{"compound": "tin platinum telluride (SnPtTe4)", "space_group": "P2/m, No. 10", "method": "GGA-PBEsol", "shortest distance from Te to its first shell of neighbours [Å]": 2.722, "longest distance from Te to its first shell of neighbours [Å]": 2.986}
{"compound": "molybdenum zirconium vanadium silicide (MoZrV2Si4)", "space_group": "Pmm2, No. 25", "method": "GGA-PBEsol", "volume [Å³/atom]": 14.5}
{"compound": "Al4TeSeS2", "space_group": "P3m1, No. 156", "system": "+1.5% biaxial strain parallel to (0001), zero out-of-plane strain", "method": "GW (G0W0 from PBE)", "calculated smallest direct gap [eV]": 2.336}
{"compound": "MgZn3S2Se2", "space_group": "Amm2, No. 38", "method": "LDA", "formation energy [eV/atom]": -0.92}
{"compound": "ordered Ga0.2Sc0.8N", "space_group": "I4/m, No. 87", "method": "GGA-PBEsol", "volume [Å³/atom]": 10.9}
{"compound": "gray arsenic", "lab value": "volume 21.52 Å³/atom (299 K, diffraction)", "method": "GGA-PBE", "volume [Å³/atom]": 22.6}
{"compound": "indium manganese oxide (InMnO3)", "space_group": "Pnma, No. 62", "method": "GGA-PBEsol", "volume [Å³/atom]": 10.6}
{"compound": "CrMoCSi", "space_group": "R3m, No. 160", "method": "SevenNet-l3i5 (machine-learned potential)", "elastic constant C44 [GPa]": 44.38, "Poisson's ratio (Hill average)": 0.392, "longitudinal speed of sound in a polycrystal [km/s]": 6.276, "transverse speed of sound in a polycrystal [km/s]": 2.644, "elastic Debye temperature [K]": 388.6}
{"compound": "ordered GeTe0.5Se0.5", "space_group": "Pmc21, No. 26", "system": "-1.2% biaxial strain parallel to (001)", "method": "HSE", "remark": "doubtful: the step to a band edge, which was taken from another method's bands, may not hold here", "calculated band gap [eV]": 0.84}
{"compound": "lead tin oxide (Pb3SnO4)", "space_group": "Pm, No. 6", "system": "+2% biaxial strain parallel to (001)", "method": "HSE06@PBE", "calculated smallest direct gap [eV]": 2.435}
{"compound": "lithium copper iodide (LiCuI2)", "space_group": "P4/mmm, No. 123", "method": "GGA-PBEsol", "volume [Å³/atom]": 23.3}
{"compound": "Pt5S3Se7", "space_group": "Cm", "method": "rev-vdW-DF2", "formation energy [eV/atom]": -0.41}
{"compound": "ordered InSe0.75S0.25", "space_group": "P3m1, No. 156", "method": "LDA", "remark": "without LO-TO splitting", "highest zone-center phonon frequency [cm-1]": 269}
{"compound": "ordered Ga0.5Al0.5Sb", "space_group": "R3m, No. 160", "system": "-0.75% uniaxial deformation along [0001]", "method": "SevenNet-l3i5 (machine-learned potential)", "volume [Å³/atom]": 29.8}
{"compound": "lanthanum ruthenium silicide (LaRu3Si2)", "space_group": "P6/mmm, No. 191", "system": "+2.4% biaxial strain parallel to (0001), zero out-of-plane strain", "method": "LDA", "density of states within about 0.2 eV of the Fermi level [states/eV per atom]": 0.938}
{"compound": "InHF2", "space_group": "P4/mmm", "method": "GGA-PBE", "volume [Å³/atom]": 16.7}
{"compound": "lead zirconium tin oxide (Pb2ZrSnO6)", "space_group": "Cm, No. 8", "system": "+1.2% biaxial strain parallel to (001)", "method": "HSE06@PBE", "calculated band gap [eV]": 3.66}
{"compound": "intermetallic K3Ag3Bi2", "space_group": "P-6m2, No. 187", "method": "r²SCAN", "volume [Å³/atom]": 31.7}
{"compound": "hexagonal Na3Sb", "space_group": "P63/mmc", "system": "+1.6% biaxial strain in the (0001) plane", "method": "RPBE", "energy relative to the unstrained cell [meV/atom]": 1.587, "mean in-plane stress, positive in tension [GPa]": 0.751}
{"compound": "L10 TiGa", "space_group": "P4/mmm, No. 123", "system": "-2.4% uniaxial deformation along [001]", "method": "r²SCAN", "lowest optical phonon at the zone centre (negative if imaginary) [cm⁻¹]": 210.4}
{"compound": "ordered AlP0.75As0.25", "space_group": "Cm, No. 8", "system": "+3.6% biaxial strain parallel to (001), zero out-of-plane strain", "method": "GGA-PBE", "static dielectric constant": 11.4}
{"compound": "cubic ZrO2", "space_group": "Fm-3m", "lab value": "ZrO2 (monoclinic, P21/c): smallest direct gap 5.3 eV (electron energy loss spectroscopy)", "method": "GW (G0W0 from PBE)", "calculated smallest direct gap [eV]": 5.249}
{"compound": "ordered AlAs0.75Sb0.25", "space_group": "Pmm2, No. 25", "method": "GFN1-xTB (tight binding)", "lowest optical phonon at the zone centre (negative if imaginary) [cm⁻¹]": -32.76}
{"compound": "Al3B5N8", "space_group": "P3m1", "method": "PBE+D3(BJ)", "volume [Å³/atom]": 10.1}